Calculations on MoNbS8W2 (P-6m2) with PBE+D3(BJ) yield a density of states within about 0.4 eV of the Fermi energy of 0.189 states/eV per atom.
With PW91, we obtain for the point defect N(i)^× in WC-type CMo (36-atom cell, Mo-rich) (remark: doubtful: it includes the strain energy of another functional's geometry) a ΔEf of 3.55 eV.
With PBEsol+D3, we obtain for the (110) surface of cubic BAs (F-43m) (5.1 Å film) a workfunction of 5.38 eV.
Calculations on the point defect Li(Nb)^× in ordered LiTa0.5Nb0.5O3 (R3) (40-atom cell, from the pure elements) with PBE yield a ΔEf of 12.02 eV.
With MACE-MPA-0 (machine-learned potential), we obtain for BaO6RuSrZr (F-43m) a cell volume per atom of 14.0 Å³/atom.
With PBE, we obtain for a (001)-oriented surface of FRb (Fm-3m) (5.5 Å film) a CBM depth below vacuum of 0.78 eV.
Calculations on C2InV (R3m) with PBEsol yield an elastic tensor component C13 of 90.98 GPa, an elastic tensor component C33 of 248.1 GPa and an elastic tensor component C44 of 33.65 GPa.
With PBEsol, we obtain for the point defect V(Sb)^× in a sheet of AlSb (36-atom cell, Al-rich) (remark: doubtful: a reported test of magnetic order or of stability may not show what is said of it) a ΔEf of -0.26 eV.
Calculations on orthorhombic BW with PET-MAD-S 1.6 (machine-learned potential) yield a cell volume per atom of 10.3 Å³/atom. When BW (I41/amd) is measured, the volume is 10.27 Å³/atom (diffraction).
Calculations on a sheet of WMoSe2Te2 (Pmn21) (1 layer) with r2SCAN+D3(BJ) (remark: doubtful: the gap is so narrow that the bands may be crossed or inverted) yield a computed energy gap of 0.02 eV.
With PBEsol, we obtain for a (101)-oriented surface of AgO (P42/mmc) (8.3 Å film) a mean nearest-neighbour distance of 2.044 Å, a geometric slab thickness excluding atomic radii of 6.577 Å and a shortest interatomic distance of 2.000 Å.
With revTPSS, we obtain for CaNi2P2 (I4/mmm) a density of states within about 0.4 eV of the Fermi energy of 0.466 states/eV per atom.
With PBEsol, we obtain for Si substituting for Ga in In2GaAlAs4 (R3m) (1 in 4) an energy of substitution of 1.14 eV.
Calculations on a (110)-oriented surface of zinc-blende InSb (7.0 Å film) with LDA yield a VBM depth below vacuum of 4.82 eV. Experimentally, it has an ionisation energy of 4.77 eV (single crystal, (110) face, photoelectric threshold).
Calculations on the point defect V(C)^× (next to 3 Hf and 3 Zr) in ordered Hf0.75Zr0.25C (R-3m) (32-atom cell, from the pure elements) with r²SCAN (remark: doubtful: it includes the strain energy of another functional's geometry) yield a ΔEf of 1.77 eV.
Calculations on a nanosheet of CdNiO2 with PBE yield a density of states within about 0.4 eV of the Fermi energy of 0.719 states/eV per atom, a spin polarization near EF of -69.02 % and a maximum local spin moment of 1.195 μ_B.
Calculations on ordered LaAl0.5Ga0.5O3 (R-3) with r2SCAN+rVV10 yield a cell volume per atom of 11.3 Å³/atom.
With WC, we obtain for a (11-20)-oriented surface of ordered NaTa0.5Nb0.5O3 (R-3) (8.3 Å film) (remark: doubtful: it includes the strain energy of another functional's geometry) a surface energy of 1.24 J/m².
Calculations on ordered Sn0.5Ge0.5 (Pmma) with RPBE+D3 yield a density of states within about 0.4 eV of the Fermi energy of 0.103 states/eV per atom.
Calculations on Al substituting for Sn in Mg2SnSiN4 (I-4) (1 in 4) with PBEsol+D3 (remark: doubtful: the moment doesn't fit the electron count, so bands are partly filled on this k-mesh) yield a net μ_spin per cell of 0.888 μ_B and a maximum local spin moment of 0.069 μ_B.
Calculations on a (110)-oriented surface of Cu2Ni (Fm-3m) (7.5 Å film) with r²SCAN yield a mean nearest-neighbour distance of 2.333 Å, a geometric slab thickness excluding atomic radii of 5.992 Å and a shortest interatomic distance of 2.323 Å.
Calculations on a (010)-oriented surface of Cd4PbS5 (C2/m) (3.9 Å film) with r²SCAN yield a computed lowest direct bandgap of 2.209 eV.
With PBE, we obtain for a neutral N interstitial in Ti3TaAl8 (Cm) (24-atom cell) a density of states within about 0.4 eV of the Fermi energy of 0.464 states/eV per atom.
With PBE, we obtain for the (110) surface of NbRu2Al (P4/mmm) (4.4 Å film) a mean nearest-neighbour distance of 2.579 Å, a geometric slab thickness excluding atomic radii of 2.320 Å and a shortest interatomic distance of 2.570 Å.